DFT results

According to HSE06@PBE, GeSi₂N₄ (P2₁/m, No. 11) has a calculated max. energy gap near EF of 5.236 eV and a calculated energy separation between the highest filled and lowest empty states of 5.236 eV. At the MACE-MPA-0 (machine-learned potential) level, a neutral platinum interstitial in SnPtTe₄ (P2/m, No. 10) (24-atom simulation cell, with respect to the elemental phases) shows a defect formation energy of 0.06 eV. At the PBE+D3(BJ) level, ZnSe (P4/nmm) shows a volume of 21.6 Å³ per atom. In experiments on ZnSe (F-43m), the volume is 22.76 Å³/atom (diffraction). According to MACE-MPA-0 (machine-learned potential), a (112̄0) slab of ordered In₀.₅Ga₀.₂₅Al₀.₂₅Sb (P3m1, No. 156) (6.7 Å thick) has a surface energy γ of 0.36 J m-2. At the PBEsol level, an isolated sheet of TaVO₅ (P2₁/m, No. 11) (2-layer slab) shows an electron affinity (EA) of 6.76 eV. At the Vashishta (force field) level, α-cristobalite SiO2 (P41212) shows a volume of 13.5 Å³ per atom. Measurements on SiO2 (P41212) find a volume of 14.27 Å³/atom (296 K, diffraction). According to PW91, a (100) slab of ordered GaP₀.₈As₀.₂ (Imm2, No. 44) (7.9 Å thick) has an E_vac − E_VBM of 5.35 eV. According to PBEsol, a film, in (001) orientation, of titanium disilicide (TiSi₂) (~11 Å thick, outermost Ti replaced by Zr) has a D(E) averaged from about 0.2 eV below to about 0.2 eV above EF of 0.478 states/eV per atom. According to r2SCAN+rVV10, a neutral C interstitial in YCI (C2/m) (24-atom cell) has a D(E) averaged from about 0.4 eV below to about 0.4 eV above EF of 0.141 states/eV per atom. According to PBEsol, Ru₄Co₃ (R3̄m, No. 166) has a lattice parameter a of 2.598 Å, a c-axis length of 43.63 Å, a mass density of 11.35 g cm⁻³, a mean NN distance of 2.548 Å and a shortest interatomic distance of 2.545 Å. According to PBEsol, Cs₃Cu₂AuZr₃N₆ (C222, No. 21) has a volume of 19.9 Å³ per atom. At the PBEsol level, a (100) slab of NbWO₄ (Cmmm, No. 65) (3.5 Å thick) shows a work function Φ of 5.99 eV. At the PBE+D3 level, a gallium dopant on a germanium site in rutile germanium dioxide (substitution level 1/8) shows a calculated max. energy gap near EF of 2.173 eV and a calculated energy separation between the highest filled and lowest empty states of 0.000 eV. Measurements on undoped GeO2 (rutile, P42/mnm) find a band gap of 4.6 eV (single crystal, spectroscopic ellipsometry). At the PBE+D3 level, a (100) slab of alpha-bismuth oxide (P2₁/c, No. 14) (10.8 Å thick) shows a calculated bandgap of 2.46 eV. In the lab, bulk Bi2O3 (α, monoclinic, P21/c) shows a band gap of 2.85 eV. At the rVV10 level, a sheet of 2H-WTe2 (P63/mmc) (3 layers) shows an E_vac − E_VBM of 4.77 eV. According to BLYP, SnGeSi2O8 (P1) has a formation energy referenced to the P21 phases of GeSiO₄ and SnSiO₄ of 4.048 meV atom⁻¹.